Computed values

crystal	symmetry	case	functional	remark	result	lab value
LaYAl2O6	R32	-	r²SCAN	-	electron effective mass m* 1.17 mₑ	-
ordered Sn0.5Si0.5O2	Cmmm	V_O^0 center (next to 1 Si and 2 Sn), in-plane biaxial strain of +1%, (001)-oriented ({001} in the tetragonal setting), supercell size 24 atoms	PBEsol	-	average nearest-neighbor outward relaxation at the defect site -0.101 angstrom; largest displacement of a host atom 0.222 angstrom	-
CsSrBr3 (cesium strontium bromide)	Pnma	-	HSE06@PBE	-	calculated smallest valence-to-conduction band gap at the same k-point 5.881 eV	-
WMoN2	P3m1	neutral Mo vacancy, 36-atom cell, from the pure elements	r2SCAN+SOC	doubtful: it includes the strain energy of another functional's geometry	E_form 1.34 eV	-
orthorhombic thallous iodide	-	atomically thin sheet, 3 layers thick	LDA	-	CBM depth below vacuum 3.32 eV	TlI (Cmcm): electron affinity 3 eV (p-type)
Ni3Zn2Ga	P4/mmm	(110) face, slab thickness = 5.9 Å	PBE	-	surface energy 1.37 J/m2	-
hcp gadolinium metal	P6_3/mmc	(0001) face, slab thickness = 8.5 Å	PBEsol	-	largest on-site spin moment 7.059 Bohr magnetons	-
TaNbTe2Se2	-	sheet	PBE	-	density of states N(E) averaged over approximately EF ± 0.4 eV 0.691 states/eV per atom	-
Ga2NP	R3m	(11-20) surface, 5.3 Å film	MS2	doubtful: it includes the strain energy of another functional's geometry	surface energy 0.80 J/m2	-
ordered Sc0.5Al0.5N	P4/mmm	(110) face, slab thickness = 6.4 Å	HSE06	-	CBM depth below vacuum 1.78 eV	-
NbOBrI	C2	atomically thin sheet, 1 ML	PBE+D3(BJ)	-	average nearest-neighbour interatomic distance 2.292 angstrom; thickness between the outermost atoms 4.219 angstrom; a 3.883 angstrom; unit-cell edge length b 7.300 angstrom	-
zinc-blende cadmium(II) sulfide	-	-	HSE06	-	calculated energy gap 2.08 eV	band gap 2.5 eV
In3Sn2	C2/m	-	PBE	-	minimum distance between any two atoms 3.319 angstrom	-
AgCuIn4	I422	(100) face, slab thickness = 6.9 Å	PBE	-	average nearest-neighbour interatomic distance 2.790 angstrom; vertical distance between the film's topmost and bottommost nuclei 5.629 angstrom; minimum distance between any two atoms 2.735 angstrom	-
Sn2Ge2Te3Se	-	atomically thin sheet	r²SCAN	doubtful	CBM depth below vacuum 3.14 eV	-
BiSbSeTe2	Cm	(010) face, slab thickness = 4.3 Å	PET-MAD-S 1.6 (machine-learned potential)	-	surface energy 0.19 J/m2	-
ordered Sn0.4Ge0.6	Cm	In_Sn center (next to 1 Ge and 3 Sn), 12.5% In doping	PBEsol	-	density of states N(E) averaged over approximately EF ± 0.4 eV 0.135 states/eV per atom	-
B2AlAsSb2	P3m1	V_Al^0 center, 24-atom supercell, elemental reference states	PBEsol	doubtful	E_form 1.73 eV	-
VSn4S10	C2/m	atomically thin sheet, 1 ML	PBE+D3(BJ)	-	total magnetic moment per atom 0.07 μB per atom	-
InGaAl2N4	Cm	-	optB88-vdW	-	calculated widest DOS gap near the Fermi level EF 1.768 eV; calculated electronic gap between occupied and empty levels 1.768 eV	-
Al4BSb3As2	Cm	-	PBE+D4	doubtful: it includes the strain energy of another functional's geometry	enthalpy of formation -0.04 eV/atom	-
LiCr3O8	Pnnm	V_O^0 center (site 1 of 3), 48-site supercell	r2SCAN+rVV10	not the ground state	total spin magnetic moment of the cell 14 Bohr magnetons; largest on-site spin moment 2.290 Bohr magnetons	-
LiAuSn2	P-3m1	(10-10) face, slab thickness = 15.0 Å	rev-vdW-DF2	doubtful: it includes the strain energy of another functional's geometry	surface energy 0.84 J/m2	-
α-titanium(III) bromide	-	-	LDA	-	enthalpy of formation -1.63 eV/atom	formation enthalpy -131.5 kcal/mol (BiI3 type, 298 K)